First-principles data

NbTiZrScC₄ (Imma) was studied in DFT-HSE06, where its cell volume per atom equals 12 Å3/atom.

Within DFT-HSE06, wolframite NbInO₄ is found to have a cell volume per atom of 12 Å3/atom. As measured, it has a volume of 11.96 Å³/atom (diffraction).

Within GFN1-xTB (tight binding), CGeSi₃ (Imm2) is found to have a cell volume per atom of 17 Å3/atom.

Within rVV10, ZrHf₂S₂Se₄ (C2/m) is found to have a cell volume per atom of 25 Å3/atom.

HfS2 (Fd-3m) was studied in DFT-r2SCAN, where its cell volume per atom equals 23 Å3/atom.

Cu₅Ge (Cmmm) was studied in DFT-r2SCAN, where its cell volume per atom equals 12 Å3/atom.

Within DFT-r2SCAN, MoVSi (P6̄2m) is found to have a cell volume per atom of 14 Å3/atom.

Within DFT-HSE06, CuSc₅Se₂S₆ (R3m) is found to have a cell volume per atom of 22 Å3/atom.

Ni₂PdPt₂Fe₅ (Pmmm) was studied in PET-OMat-S (machine-learned potential), where its cell volume per atom equals 13 Å3/atom.

GaInPd₂ (P6₃/mmc) was studied in PET-OMAD-S (machine-learned potential), where its cell volume per atom equals 17 Å3/atom.

CdBeSeTe (P3m1) was studied in DFT-PBEsol, where its cell volume per atom equals 25 Å3/atom.

Pb₂HgMgP₄ (I4̄) was studied in DFT-HSE06, where its cell volume per atom equals 26 Å3/atom.